DFT results

Within HSE06, Ba6BiP3 [P21/m, #11] is found to have a theoretical min. direct gap of 0.95 eV, a bandgap calculated with spin–orbit coupling (SOC) of 0.77 eV, a density of 4.59 g/cm³ and a decomposition energy ΔEd (compound minus competing phases) of 9 meV atom⁻¹.

Within HSE06, Y3AlO6 [Cmc21, #36] is found to have a theoretical min. direct gap of 6.24 eV, a density of 4.98 g/cm³ and a decomposition energy ΔEd (compound minus competing phases) of 18 meV atom⁻¹.

Within HSE06, α-sodium antimony disulfide is found to have a theoretical min. direct gap of 1.59 eV and a bandgap calculated with spin–orbit coupling (SOC) of 1.51 eV. Experimentally, it has an optical gap of 1.73 eV (at room temperature, by diffuse reflectance, on a powder). Experimentally, NaSbS2 (alloy, Fm-3m) has a smallest direct gap of 2.0 eV (film, optical absorption).

CdGe2O5 [P-1, #2] was studied in HSE06, where its theoretical min. direct gap equals 3.71 eV and its bandgap calculated with spin–orbit coupling (SOC) equals 3.56 eV.

Within HSE06+D3, ordered In0.75Ga1.25O3 [Ia-3d, #230] is found to have a theoretical min. direct gap of 3.57 eV, a bandgap calculated with spin–orbit coupling (SOC) of 3.57 eV, a density of 6.77 g/cm³ and a decomposition energy ΔEd (compound minus competing phases) of 52 meV atom⁻¹.

Within HSE06, Ga3PSe3 [Pmn21, #31] is found to have a theoretical min. direct gap of 1.65 eV and a bandgap calculated with spin–orbit coupling (SOC) of 1.65 eV.

Within HSE06, Al6Ge5 [R-3c] is found to have a theoretical min. direct gap of 1.12 eV.

Li3Sb [Fm-3m] was studied in r²SCAN+rVV10, where its theoretical min. direct gap equals 3.06 eV. When Li3Sb (Fm-3m) is measured, the smallest direct gap is 3.1 eV (film, optical).

BaHf(BO3)2 [R-3c, #167] was studied in r²SCAN, where its theoretical min. direct gap equals 5.40 eV.

Within HSE06, MgHgCd2S4 [I-42m, #121] is found to have a theoretical min. direct gap of 2.21 eV and a bandgap calculated with spin–orbit coupling (SOC) of 2.20 eV.

ordered SiTe0.25S0.75 [Pmn21, #31] was studied in HSE06, where its theoretical min. direct gap equals 0.76 eV and its bandgap calculated with spin–orbit coupling (SOC) equals 0.51 eV.

Within r²SCANh, copper vanadium telluride (Cu3VTe4) [P-43m, #215] is found to have a theoretical min. direct gap of 1.44 eV, a bandgap calculated with spin–orbit coupling (SOC) of 1.15 eV, a density of 6.03 g/cm³ and a decomposition energy ΔEd (compound minus competing phases) of 11 meV atom⁻¹.

Within r²SCAN, monazite-type strontium chromate is found to have a theoretical min. direct gap of 3.15 eV.

chalcopyrite cadmium germanium phosphide was studied in HSE06+D3, where its theoretical min. direct gap equals 1.95 eV, its bandgap calculated with spin–orbit coupling (SOC) equals 1.94 eV, its density equals 4.74 g/cm³ and its decomposition energy ΔEd (compound minus competing phases) equals -30 meV atom⁻¹. Measurements on it find a band gap of 1.8 eV (0 K), a band gap of 1.8 eV and a density of 4.48 g/cm³ (chalcopyrite).

Within HSE06, α-PbO2-type tin dioxide is found to have a theoretical min. direct gap of 3.22 eV, a density of 7.07 g/cm³ and a decomposition energy ΔEd (compound minus competing phases) of 19 meV atom⁻¹. Measurements on SnO2 (P42/mnm) find a density of 6.95 g/cm³ (298 K). Measurements on SnO2 (Pbcn) find a band gap of 3.74 eV (film, optical transmission).

Within HSE06, ordered AlSb0.5P0.5 [I-42d, #122] is found to have a theoretical min. direct gap of 1.80 eV, a bandgap calculated with spin–orbit coupling (SOC) of 1.71 eV, a density of 3.50 g/cm³ and a decomposition energy ΔEd (compound minus competing phases) of 39 meV atom⁻¹.